With r2SCAN+D3(BJ), we obtain for a 2D sheet of monoclinic Bi<sub>2</sub>Sb<sub>4</sub>Te<sub>9</sub> [Cm, No. 8] (thickness of 2 layers) (remark: doubtful) a valence band maximum below the vacuum level of 5.02 eV.
Calculations on a neutral chlorine monovacancy in hexagonal CsMgCl<sub>3</sub> (30-atom supercell, elemental reference states) with PBE yield an energy of formation of 4.26 eV.
Calculations on orthorhombic HfZr<sub>3</sub>NbN<sub>5</sub> [Imm2, No. 44] with PBEsol yield a density of states within about 0.4 eV of the Fermi energy of 0.359 states/eV per atom.
With SevenNet-0 (machine-learned potential), we obtain for a neutral oxygen monovacancy in diaboleite (H<sub>4</sub>Pb<sub>2</sub>CuO<sub>4</sub>Cl<sub>2</sub>) (26-atom supercell, elemental reference states) an energy of formation of 3.34 eV.
With PBE, we obtain for InGaPAs [Cm] (remark: doubtful: the gap is so narrow that the bands may be crossed or inverted) a calculated lowest direct band-gap energy E<sub>dir</sub> of 0.098 eV.
With PBE, we obtain for TaSiC2 [P-4m2] a cell volume per atom of 12.5 Å³ per atom.
With PBEsol, we obtain for a titanium substitutional on tantalum in rhombohedral Ta<sub>2</sub>V<sub>3</sub>Mn [R-3m, No. 166] (doped with 12.5% titanium) a unit cell dimension a of 4.968 Å, a lattice constant c of 11.87 Å, a mean dopant-site bond length (CN = 16) of 2.916 Å and a lattice volume change on a per-atom basis of -0.314 %.
Calculations on monoclinic Al<sub>2</sub>TaNbO<sub>8</sub> [Cm, No. 8] with RPBE yield a conduction-band effective mass of 1.48 m_0.
With PBE, we obtain for monoclinic PtPd<sub>2</sub>Hg(010) [C2/m, No. 12] (5.8 Å thin film) a density of states within about 0.2 eV of the Fermi energy of 1.279 states/eV per atom.
Calculations on a neutral hafnium monovacancy in monoclinic HfO<sub>2</sub> [P2<sub>1</sub>/c, No. 14] (24-atom supercell, O-rich conditions) with PBEsol (remark: doubtful: it includes the strain energy of another functional's geometry) yield an energy of formation of 5.94 eV.
With PBEsol, we obtain for MnP-type PtGe [Pnma, No. 62] a cell volume per atom of 16.2 Å³ per atom. As measured, it has a volume of 16.14 Å³/atom (diffraction).
Calculations on monoclinic InTe(010) [C2/m, No. 12] (8.8 Å thin film) with HSEsol yield a calculated lowest direct band-gap energy E<sub>dir</sub> of 1.144 eV. Experiment gives bulk InTe (I4/mcm) a band gap of 0.22 eV (polycrystal, optical absorption).
With HSE06@PBE, we obtain for β-Si<sub>3</sub>N<sub>4</sub>(0001) (4.4 Å thin film) a valence band maximum below the vacuum level of 6.75 eV.
Calculations on monoclinic ordered Si<sub>0.5</sub>Sn<sub>0.25</sub>Ge<sub>0.25</sub> [P2<sub>1</sub>/m, No. 11] with SCAN yield a calculated E<sub>gap</sub> of 0.40 eV.
Calculations on monoclinic Zr<sub>8</sub>SiCN<sub>6</sub> [C2/m, No. 12] with AM05 (remark: doubtful: the cell and its end members may not have kept one structure) yield a mixing enthalpy with respect to P2/m Zr<sub>4</sub>CN<sub>3</sub> and P2/m Zr<sub>4</sub>SiN<sub>3</sub> of 45.41 meV per atom.
Calculations on CuPt-ordered GaP<sub>0.5</sub>As<sub>0.5</sub>(11-20) [R3m, No. 160] (4.0 Å thin film) with revPBE yield an EA of 3.59 eV.
With PBE+D3(BJ), we obtain for a 2D sheet of hexagonal MoSeTe [P6<sub>3</sub>mc, No. 186] (thickness of 3 layers) (remark: doubtful) a valence band maximum below the vacuum level of 5.44 eV.
Calculations on tetragonal Li<sub>2</sub>ScInO<sub>4</sub>(100) [I-4m2, No. 119] (10.6 Å thin film) with PBEsol yield an average nearest-neighbor distance of 2.100 Å, a slab thickness d between the centres of the outermost atoms of 8.847 Å and a shortest nearest-neighbor distance of 2.010 Å.
Calculations on triclinic Al<sub>2</sub>InGa<sub>3</sub>As<sub>2</sub>N<sub>4</sub> [P1, No. 1] with PBEsol yield a conduction-band effective mass of 0.12 m_0.
With PBEsol, we obtain for Se substituting for N in Zr2CN [R-3m] (1 in 7) a unit cell dimension a of 3.307 Å, a lattice constant c of 16.24 Å, a mean dopant-site bond length (CN = 6) of 2.529 Å and a lattice volume change on a per-atom basis of 4.403 %.
Calculations on trigonal MoN [P3m1, No. 156] with LDA yield a density of states within about 0.4 eV of the Fermi energy of 0.557 states/eV per atom.
Calculations on a 2D sheet of monoclinic Bi<sub>2</sub>Sb<sub>2</sub>SeTe<sub>5</sub> [Pm, No. 6] (number of layers: 1) with HSE06@PBE (remark: doubtful) yield an EA of 4.03 eV.
Calculations on a (111) film of Mo (about 13 Å thick, with Nb for the outermost Mo) with PW91 yield a density of states within about 0.2 eV of the Fermi energy of 0.952 states/eV per atom.
With PBE+D3, we obtain for Ga8Al2As3PSb6 [P1] (remark: doubtful: it includes the strain energy of another functional's geometry) a mixing enthalpy with respect to Cm Ga<sub>4</sub>AlAs<sub>2</sub>Sb<sub>3</sub> and Cm Ga<sub>4</sub>AlP<sub>2</sub>Sb<sub>3</sub> of -1.013 meV per atom.